DFT results

MACE-MPA-0 (machine-learned potential) run on Fe7Ir (I4/mmm), (100) surface, 10.1 Å film finished: surface energy = 2.2 J/m²
DFT-PBEsol run on monoclinic HfZr₂MoC₄ (C2/m) finished: a-axis lattice constant = 10.70 Å, unit cell dimension b = 3.221 Å, lattice constant c = 5.573 Å, volumetric mass density = 8.868 g/cc, average nearest-neighbor distance = 2.244 Å, angle β between the conventional lattice vectors a and c = 100.1 deg
vdW-DF-C09 run on orthorhombic Sr₂CaWN₄ (Pmn2₁), Nb on the W site, 1 in 4 (remark: doubtful: the moment doesn't fit the electron count, so bands are partly filled on this k-mesh) finished: net spin magnetic moment per cell = 0.647 μB, largest single-site spin moment (m_max) = 0.208 μB
DFT (r2SCAN) run on Nb4InC2Bi (P-6m2), (11-20) surface, 6.5 Å film finished: average nearest-neighbor distance = 2.325 Å, height difference between the highest and lowest nuclei in the film = 6.023 Å, minimum distance between any two atoms = 2.074 Å
r²SCAN+SOC run on tetragonal LaIrRhSnP(1 0 0) (P4/nmm), 8.2 Å film finished: surface energy = 1.0 J/m²
GFN1-xTB (tight binding) run on orthorhombic GeSi₆C (Pmm2), neutral vacancy on the C sublattice, 32-atom cell finished: DOS within ~0.4 eV of E_F = 0.232 states/eV per atom
DFT (LDA) run on orthorhombic MgCd₂O₃(1 0 0) (Cmc2₁), 10.5 Å film finished: ionization potential = 6.2 eV
v2-sregTM run on cubic MoAl (Fd3̄m) (remark: doubtful) finished: average electron speed at the Fermi level = 4.443 10⁵ m/s
r²SCAN+D4 run on trigonal BaBi₂O₆(112̄0) (P3̄1m), 8.4 Å film finished: CBM depth below vacuum = 5.7 eV
DFT-PBEsol run on tetragonal iridium dioxide (P4₂/mnm) finished: atomic volume = 11 Å³ per atom [experimental value: volume 10.68 Å³/atom (diffraction)]
BLYP run on β-copper(II) orthovanadate, P on the O site (site 2 of 4), 1 in 16 (remark: not the ground state) finished: net spin magnetic moment per cell = 1.001 μB, largest single-site spin moment (m_max) = 0.376 μB
DFT-PBEsol run on orthorhombic bismuth orthovanadate finished: atomic volume = 13 Å³ per atom [experimental value: volume 13.51 Å³/atom (diffraction)]